DFT results

r2SCAN+U run on Ca2CoScO6 in P2_1/c finished: energy of formation = -2.56 eV per atom
r2SCAN+U run on Ni5Te2O12 in C2 finished: energy of formation = -1.08 eV per atom
r2SCAN+rVV10 run on Cs4PtH6 in Im-3m finished: energy of formation = -0.34 eV per atom
DFT-r2SCAN run on Ac(OH)2Br in P2_1/m finished: energy of formation = -2.25 eV per atom
DFT-r2SCAN run on tetragonal gamma-lithium aluminum oxide finished: energy of formation = -2.96 eV per atom [lab value: formation enthalpy = -1190 kJ/mol (298 K, Kubaschewski's thermochemical tables)]
DFT-r2SCAN run on Tl2ZrF6 in P42/mnm finished: energy of formation = -3.12 eV per atom
DFT-r2SCAN run on K3SrPu2O9 in Cm finished: energy of formation = -2.52 eV per atom
DFT-r2SCAN run on BaPt2In9 in P6/mmm finished: energy of formation = -0.42 eV per atom
DFT-r2SCAN run on ordered Hf0.5Ti2.5Fe2 in P4/mmm finished: energy of formation = -0.14 eV per atom
DFT-r2SCAN run on Sr2CuO2F in R-3m finished: energy of formation = -2.62 eV per atom
DFT-r2SCAN run on Hf2ZrTi3N6 in C2/m finished: energy of formation = -1.89 eV per atom
DFT-r2SCAN run on VIrB3 in Cmcm finished: energy of formation = -0.47 eV per atom
r2SCAN+rVV10 run on CuN4O10 in P21/m finished: energy of formation = -0.33 eV per atom
r2SCAN+rVV10 run on C15H19AgBrN3O in P-1 finished: energy of formation = -0.10 eV per atom
DFT-r2SCAN run on Sc6ZnAs2 in P-62m finished: energy of formation = -0.81 eV per atom
DFT-r2SCAN run on Ir2AgB2 in I4/mmm finished: energy of formation = -0.11 eV per atom